Formula & Space group & System & Theory & Remark & Calculated electronic band gap [eV] & observed \\
\hline
In2SbAs & P-4m2, No. 115 & +1% uniaxial strain along [110], other dimensions held & DFT-r2SCAN & - & 0.00 & InAs0.50Sb0.50 (alloy, zinc blende, F-43m): band gap 0.11 eV (film, 5 K, magneto-infrared transmission) \\
plutonium ruthenium silicide (PuRu2Si2) & Fmmm, No. 69 & +2.4% biaxial strain in the (001) plane & DFT-PBEsol & not the ground state & 0.00 & - \\